DFT results

HISS run on monoclinic lanthanum yttrium arsenide (LaY5As6) in C2/m, (0 1 0)-oriented surface, d_slab = 18.5 Å (remark: doubtful: it includes the strain energy of another functional's geometry) finished: surface energy γ = 1.53 J/m^2
GGA-PBEsol run on orthorhombic strontium tin oxide (SrSnO3) in Cmcm finished: cell volume per atom = 13.2 Å^3/atom; vs experiment: SrSnO3 (Pnma): volume 13.07 Å³/atom (diffraction)
r2SCAN+rVV10 run on cubic intermetallic ScHfRuNi in F-43m, Co_Ru center, on 1 of 8 sublattice sites finished: ΔE_sub = 1.04 eV
GGA-PBEsol run on Mn5B3 in Fmmm finished: electronic density of states near the Fermi level (within about 0.4 eV) = 0.857 states/eV per atom, spin polarisation near the Fermi level = 31.58 %, maximum local spin moment = 1.344 Bohr magnetons
r²SCAN run on orthorhombic intermetallic CaIrAu in Imma finished: cell volume per atom = 19.3 Å^3/atom
optB88-vdW run on tetragonal niobium tungsten silicide (NbW3Si8) in P4/mmm, Sb_Si center (site 4 of 4), on 1 of 32 sublattice sites finished: electronic density of states near the Fermi level (within about 0.4 eV) = 0.203 states/eV per atom
GGA-PBEsol run on monoclinic gold tin germanide (Au3Sn2Ge2) in C2/m, (1 1 0)-oriented surface, d_slab = 11.3 Å finished: vacuum work function = 4.34 eV
HSE06 run on Sb2AsS2, neutral Sb vacancy (3-fold site) in a sheet, 30-atom cell (remark: doubtful) finished: vacuum work function = 4.53 eV
PET-MAD-S 1.6+D3(BJ) (machine-learned potential) run on monoclinic cadmium zinc tungsten oxide (Cd2ZnWO6) in P21/c finished: shear modulus (VRH average) = 62.15 GPa, E_VRH = 166.6 GPa, polycrystalline Poisson's ratio ν (Hill average) = 0.340, polycrystalline P-wave velocity = 5.542 km s⁻¹, aggregate shear-wave velocity VS = 2.726 km s⁻¹, Debye temperature from elastic constants = 405.9 K
r2SCAN+D3(BJ) run on trigonal hafnium zirconium titanium sulfide (Hf2ZrTiS8) in P3m1, neutral V_S center (site 2 of 8), 36 atoms/cell (remark: doubtful: the moment doesn't fit the electron count, so bands are partly filled on this k-mesh) finished: computed largest gap near EF = 0.246 eV, computed E_LUMO − E_HOMO = 0.000 eV
optB86b-vdW run on orthorhombic intermetallic Mg4LaZn in Pmma, neutral V_Zn center, 24 atoms/cell finished: electronic density of states near the Fermi level (within about 0.4 eV) = 0.651 states/eV per atom
PET-OMat-S (machine-learned potential) run on trigonal intermetallic CoNiCu2 in P3m1, neutral V_Cu center (next to 3 Co and 9 Cu), 36-atom cell, chemical potentials of the pure elements finished: defect formation energy = 1.11 eV
r²SCAN run on monoclinic hafnium niobium titanium carbide (Hf3Nb3TiC7) in Cm, neutral V_Hf center (site 3 of 3), 42 atoms/cell finished: avg. 1NN radial relaxation around the defect (+ outward, − inward) = 0.101 Å, maximum host-atom displacement = 0.107 Å
HISS run on cubic intermetallic Ti3Ga in Pm-3m (remark: doubtful) finished: average electron speed at the Fermi level = 3.526 10⁵ m/s
OFR2 run on NiAs-type AlP in P63/mmc, B_Al center, on 1 of 18 sublattice sites finished: electronic density of states near the Fermi level (within about 0.4 eV) = 0.188 states/eV per atom
WC run on orthorhombic intermetallic La5YIn6 in Immm (remark: doubtful: it includes the strain energy of another functional's geometry) finished: formation enthalpy = -0.52 eV per atom
r2SCAN+D3(BJ) run on AuTeH in P-1, neutral H vacancy, 36-atom cell, from the pure elements finished: defect formation energy = 1.25 eV
r²SCAN run on SrNbNO2 in I4cm, (100) surface, 8.3 Å film finished: EA = 2.84 eV
vdW-DF run on 2Ha-TaSe2, Ge_Ta center, on 1 of 8 sublattice sites (remark: doubtful: it includes the strain energy of another functional's geometry) finished: ΔE_sub = 2.95 eV
optB88-vdW run on cubic intermetallic Ag4InBi in F-43m, Al_In center, on 1 of 4 sublattice sites (remark: doubtful: it includes the strain energy of another functional's geometry) finished: ΔE_sub = 0.49 eV
SevenNet-l3i5 (machine-learned potential) run on KNaTiF6 in P312, neutral Cu interstitial, 27-atom cell, from the pure elements finished: defect formation energy = 2.43 eV
r2SCAN+rVV10+SOC run on Nb4AuZnC2 in P-6m2, neutral C interstitial, 32-atom cell, from the pure elements (remark: doubtful: it includes the strain energy of another functional's geometry) finished: defect formation energy = 1.02 eV
BLYP run on Hf5Mn4Ga in P4/mmm, (110) surface, 8.9 Å film finished: electronic density of states near the Fermi level (within about 0.2 eV) = 1.148 states/eV per atom, spin polarisation near the Fermi level = -34.36 %, maximum local spin moment = 2.654 Bohr magnetons
HSE06 run on intermetallic RuAgCu2, (11-20) film, thickness ≈ 8 Å, Mg substituted for the outermost Ag finished: computed electronic band gap = 0.00 eV
WC run on tetragonal intermetallic RhNi4Cu4 in I4/mmm, (1 1 0)-oriented surface, d_slab = 10.7 Å (remark: doubtful: it includes the strain energy of another functional's geometry) finished: surface energy γ = 2.35 J/m^2
N12 run on monoclinic scandium zirconium antimonide (Sc5ZrSb6) in C2/m, (0 1 0)-oriented surface, d_slab = 18.4 Å finished: electronic density of states near the Fermi level (within about 0.2 eV) = 0.369 states/eV per atom
r2SCAN+rVV10 run on tetragonal yttrium ruthenium gallium boride (YRu2Ga2B) in P4/mmm, Au_Ru center, on 1 of 8 sublattice sites finished: electronic density of states near the Fermi level (within about 0.4 eV) = 0.365 states/eV per atom
HSE06 run on trigonal BaPdSbO6 in P312, neutral V_O center, 27 atoms/cell finished: electronic density of states near the Fermi level (within about 0.4 eV) = 0.353 states/eV per atom
GGA-PBEsol run on monoclinic calcium iridium germanide (Ca3Ir2Ge4) in C2/m finished: compression modulus = 78 GPa
r²SCAN run on trigonal MgCd5S2Te4 in P3m1, Sb_Te center (site 3 of 4), on 1 of 12 sublattice sites finished: ΔE_sub = 1.71 eV
r²SCAN run on rhombohedral intermetallic Sc4Ni2ZnGa in R-3m, Pt_Ni center, on 1 of 8 sublattice sites finished: unit cell dimension a = 4.587 Å, c-axis lattice parameter = 22.69 Å, average distance from the dopant site to its 8 nearest neighbors = 2.851 Å, relative change in volume per atom = 0.841 %
PET-OMat-S (machine-learned potential) run on cubic holmium platinum antimonide (HoPtSb) in F-43m, neutral V_Sb center, 24-atom cell, chemical potentials of the pure elements finished: defect formation energy = 3.50 eV